Calculated properties

Crystal & Symmetry & Case & Functional & Remark & Result & experiment \\
\hline
Sr$_3$Hf$_3$Sb$_2$P$_4$ & #2 & - & HSE06 & - & heat of formation -1.15 eV per atom & - \\
hcp indium & #194 & - & HSE06 & - & calculated electronic band gap 0.00 eV & In (I4/mmm): band gap 0 eV (a metal, no gap) \\
PtAgZn6 & P-6m2 & - & HSE06 & - & V/N 14.8 Å³/atom & - \\
BaRhAl$_2$ & #166 & - & PET-OMat-S (machine-learned potential) & - & heat of formation -0.56 eV per atom & - \\
Sc$_4$Sb$_3$Se & #221 & - & r²SCAN & without LO-TO splitting & top zone-centre optical mode 235 cm^-1 & - \\
SrAuZn$_2$Ga & #44 & - & HSE12+SOC & - & V/N 21.2 Å³/atom & - \\
wurtzite cadmium selenide & - & -1% biaxial strain in the (0001) plane & PET-OMat-S (machine-learned potential) & - & direction-averaged lattice contribution to the thermal conductivity at 300 K 8.250 W m-1 K-1; phonon thermal conductivity perpendicular to the c-axis at 300 K 7.547 W m-1 K-1; lattice contribution to the c-axis thermal conductivity at 300 K 9.657 W m-1 K-1; average lattice thermal conductivity of the isotopically pure crystal at 300 K 8.441 W m-1 K-1 & unstrained CdSe (hexagonal, P63mc): thermal conductivity 0.09 W/(cm K); unstrained CdSe (hexagonal, point group 6mm, P63mc): thermal conductivity 6.2 W/(m K) (single crystal, in the basal plane, 293 K), thermal conductivity 6.9 W/(m K) (single crystal, along c, 293 K) \\
ScAgGa & #187 & +0.75% uniaxial strain along [1-100] & mBEEF & - & density of states within about 0.2 eV of the Fermi energy 0.663 states/eV per atom; mean carrier speed at the Fermi energy 4.558 10⁵ m/s; E$_{strain}$ 0.775 meV atom⁻¹; longitudinal stress in uniaxial tension (+) or compression (−) 1.217 GPa & - \\